Calculated properties

When ICl<sub>3</sub> [P-1] (at 2 GPa) is calculated with HSE06+D3, the lattice parameter a is 5.286 Å, the cell parameter along the b axis is 5.582 Å, the unit cell dimension c is 8.126 Å, the crystal density is 3.502 g/cm³, the average distance from each atom to its closest neighbor is 2.419 Å and the shortest I nearest-neighbour distance is 2.329 Å. In experiments on ICl3 (P-1), a = 5.48 Å (X-ray diffraction, on the paper's own axes). In experiments on ICl3 (P-1) at ambient pressure, the density is 3.202 g/cm³ (269 K).
When GaCu<sub>2</sub>Ti [F-43m] is calculated with r²SCAN, the lattice parameter a is 5.980 Å, the crystal density is 7.601 g/cm³ and the average distance from each atom to its closest neighbor is 2.589 Å.
When CuScSi [P6<sub>3</sub>/mmc] (+0.8% biaxial strain in the (0001) plane) is calculated with r²SCAN, the lattice parameter a is 4.070 Å, the unit cell dimension c is 6.684 Å, the crystal density is 4.732 g/cm³, the average distance from each atom to its closest neighbor is 2.527 Å, the shortest Sc nearest-neighbour distance is 2.883 Å and the longest Sc bond length in the first coordination shell is 2.883 Å. In the lab, unstrained CuScSi (TiNiSi type, Pnma) shows a density of 4.81 g/cm³ (X-ray density, X-ray diffraction).
When GeTiO<sub>4</sub> [Cc] (-1% biaxial strain in the (100) plane) is calculated with r²SCAN (remark: doubtful), the lattice parameter a is 5.656 Å, the cell parameter along the b axis is 9.386 Å and the unit cell dimension c is 9.046 Å.
When Rh<sub>2</sub>SrAs<sub>2</sub> [I4/mmm] (+3.6% uniaxial strain along [001]) is calculated with r²SCAN, the lattice parameter a is 4.001 Å, the unit cell dimension c is 12.66 Å, the crystal density is 7.267 g/cm³, the average distance from each atom to its closest neighbor is 2.625 Å, the shortest As nearest-neighbour distance is 2.449 Å and the longest As bond length in the first coordination shell is 2.449 Å. Measurements on unstrained Rh2SrAs2 (I4/mmm) find a = 4.112, c = 11.431 Å (single crystal, single-crystal X-ray diffraction).
We ran r²SCAN on NiPdCaP<sub>2</sub> [I-4m2] and found that its lattice parameter a is 4.024 Å, its unit cell dimension c is 9.531 Å, its crystal density is 5.749 g/cm³, its average distance from each atom to its closest neighbor is 2.453 Å, its shortest P nearest-neighbour distance is 2.227 Å and its longest P bond length in the first coordination shell is 2.379 Å.
We ran r2SCAN+D3(BJ) on Pt2Se3Te [P3m1] and found that its lattice parameter a is 3.820 Å, its unit cell dimension c is 10.29 Å, its crystal density is 9.635 g/cm³ and its average distance from each atom to its closest neighbor is 2.559 Å.
We ran GGA-PBEsol on Pt<sub>5</sub>Pr [Cmmm] and found that its lattice parameter a is 5.331 Å, its cell parameter along the b axis is 9.234 Å, its unit cell dimension c is 4.375 Å, its crystal density is 17.21 g/cm³, its average distance from each atom to its closest neighbor is 2.737 Å and its average nearest-neighbor distance around Pr (CN = 18) is 3.325 Å.
We ran GGA-PBEsol on MgCl<sub>2</sub> [I-42d] (remark: doubtful) and found that its lattice parameter a is 6.045 Å and its unit cell dimension c is 10.13 Å.
When MgIn2 [C2/c] is calculated with GGA-PBEsol, the lattice parameter a is 9.513 Å, the cell parameter along the b axis is 5.521 Å, the unit cell dimension c is 7.035 Å, the crystal density is 5.934 g/cm³, the average distance from each atom to its closest neighbor is 3.127 Å and the interaxial angle β in the conventional cell is 129.7 deg.
We ran r²SCAN on Mo<sub>2</sub>NbTi [Pm] and found that its lattice parameter a is 2.826 Å, its cell parameter along the b axis is 4.502 Å, its unit cell dimension c is 5.228 Å, its crystal density is 8.476 g/cm³, its average distance from each atom to its closest neighbor is 2.689 Å and its interaxial angle β in the conventional cell is 101.5 deg.
When MgCuO₂ [Cmme, No. 67] (+3% strain applied along the [010] axis) is calculated with r²SCAN, the lattice parameter a is 5.956 Å, the cell parameter along the b axis is 8.470 Å, the unit cell dimension c is 2.989 Å, the crystal density is 5.280 g/cm³, the average distance from each atom to its closest neighbor is 2.029 Å and the longest Cu bond length in the first coordination shell is 2.118 Å.
When alpha-cristobalite GeO<sub>2</sub> [P4<sub>1</sub>2<sub>1</sub>2] is calculated with r²SCAN, the lattice parameter a is 4.983 Å, the unit cell dimension c is 7.114 Å and the crystal density is 3.935 g/cm³. In experiments on it, a = 4.99, c = 7.06 Å (α-cristobalite type). In experiments on GeO2 (amorphous), the density is 3600 kg/m³.
We ran r²SCAN on scheelite-type VScO<sub>4</sub> [I4<sub>1</sub>/a] and found that its lattice parameter a is 4.851 Å, its unit cell dimension c is 10.62 Å, its crystal density is 4.250 g/cm³, its average distance from each atom to its closest neighbor is 1.804 Å, its shortest V nearest-neighbour distance is 1.727 Å and its longest V bond length in the first coordination shell is 1.727 Å. Experimentally, VScO4 (I41/amd) has a density of 3600 kg/m³, or 3.6 g/cm³.
When Ta3TiCo2 [Fmm2] is calculated with r²SCAN, the lattice parameter a is 4.992 Å, the cell parameter along the b axis is 8.484 Å, the unit cell dimension c is 8.544 Å, the crystal density is 13.01 g/cm³, the average distance from each atom to its closest neighbor is 2.548 Å and the average nearest-neighbor distance around Ti (CN = 15) is 2.954 Å.
We ran GGA-PBEsol on InMnAgS<sub>3</sub> [P1] and found that its lattice parameter a is 3.963 Å, its cell parameter along the b axis is 5.659 Å, its unit cell dimension c is 6.902 Å, its crystal density is 4.617 g/cm³, its average distance from each atom to its closest neighbor is 2.384 Å and its shortest S nearest-neighbour distance is 2.321 Å.
We ran r²SCAN on SnGeSi<sub>4</sub> [I-4m2] (-2.25% biaxial strain in the (001) plane) and found that its lattice parameter a is 3.905 Å, its unit cell dimension c is 17.34 Å, its crystal density is 3.815 g/cm³, its average distance from each atom to its closest neighbor is 2.393 Å, its shortest Sn nearest-neighbour distance is 2.537 Å and its longest Sn bond length in the first coordination shell is 2.537 Å.
When HgAu<sub>2</sub>SiS<sub>3</sub>Te [Cm] (+0.75% biaxial strain in the (001) plane) is calculated with r²SCAN, the lattice parameter a is 9.187 Å, the cell parameter along the b axis is 7.781 Å, the unit cell dimension c is 7.167 Å, the crystal density is 6.886 g/cm³, the average distance from each atom to its closest neighbor is 2.307 Å and the shortest Te nearest-neighbour distance is 2.556 Å.
We ran r²SCAN on Cs<sub>2</sub>GeCl<sub>5</sub>I [I4mm] (+1.5% biaxial strain in the (110) plane) and found that its lattice parameter a is 7.716 Å, its unit cell dimension c is 10.26 Å, its crystal density is 3.496 g/cm³, its average distance from each atom to its closest neighbor is 2.680 Å, its shortest Cl nearest-neighbour distance is 2.294 Å and its longest Cl bond length in the first coordination shell is 2.338 Å.
When Ga2AlN2P [P3m1] is calculated with r²SCAN, the lattice parameter a is 3.368 Å, the unit cell dimension c is 16.74 Å, the crystal density is 4.553 g/cm³ and the average distance from each atom to its closest neighbor is 2.003 Å.
We ran r²SCAN on MnCr<sub>3</sub>Hf<sub>2</sub> [R-3m] and found that its lattice parameter a is 4.962 Å, its unit cell dimension c is 12.15 Å, its crystal density is 10.92 g/cm³ and its average distance from each atom to its closest neighbor is 2.622 Å.
When In<sub>3</sub>Pd<sub>2</sub> [P-3m1] is calculated with r²SCAN, the lattice parameter a is 4.553 Å, the unit cell dimension c is 5.562 Å, the crystal density is 9.266 g/cm³ and the average distance from each atom to its closest neighbor is 2.756 Å. Experiment gives In3Pd2 (P-3m1) a = 4.535, c = 5.512 Å (D5_13).
When Hf<sub>2</sub>BiNaO<sub>6</sub> [R3] (+1% uniaxial strain along [11-20]) is calculated with r²SCAN, the lattice parameter a is 5.700 Å, the unit cell dimension c is 14.26 Å, the crystal density is 8.448 g/cm³, the average distance from each atom to its closest neighbor is 2.111 Å, the shortest Na nearest-neighbour distance is 2.475 Å and the longest Na bond length in the first coordination shell is 2.604 Å.
When HfZn<sub>2</sub>O<sub>4</sub> [C2/m] is calculated with r²SCAN, the lattice parameter a is 11.00 Å, the cell parameter along the b axis is 3.239 Å, the unit cell dimension c is 5.218 Å, the crystal density is 6.996 g/cm³, the average distance from each atom to its closest neighbor is 1.944 Å and the interaxial angle β in the conventional cell is 107.6 deg.